First-principles data

- trigonal In2Te(0001) surface (P-3m1), 5.5 Å film: SevenNet-l3i5 (machine-learned potential) γ_surf 0.1 J m-2
- rhombohedral Hf3N7Nb2Zr2 (R3m): PBEsol electronic density of states near the Fermi level (within about 0.4 eV) 0.343 states/eV per atom
- HfTiNb2Ge2 (I4mm), (100) surface, 5.7 Å film: PET-OMat-S (machine-learned potential) γ_surf 2.0 J m-2
- monoclinic Al5As3Sb2 (Cm), Sn incorporated on the Sb sublattice, 1 in 6: PBEsol (remark: doubtful: the moment doesn't fit the electron count, so bands are partly filled on this k-mesh) net magnetic moment of the simulation cell (spin only) 0.643 μB, maximum spin magnetic moment on a single atom 0.079 μB
- tetragonal CdGeNa2O4 (I-4): PBEsol Θ_D (elastic) 307.6 K
- monoclinic Ag2O6STe (Cm): r2SCAN+D3(BJ) (remark: doubtful: the cell and its end members may not have kept one structure) AgSO3–AgTeO3 mixing energy (C2/m endmembers as reference) 12.69 meV per atom
- monoclinic CrV4W (P2/m): PBEsol calculated density 9.309 g/cm^3, mean nearest-neighbour distance 2.540 Å, average distance d_avg from Cr to the 14 nearest atoms 2.743 Å, average distance d_avg from W to the 14 nearest atoms 2.746 Å
- cubic Ba2CdO6Te(110) surface (Fm-3m), 5.9 Å film: HSE06 computed VBM–CBM gap 2.4 eV; vs measured: bulk Ba2CdO6Te (I4/m): band gap 3.3 eV (powder, diffuse reflectance)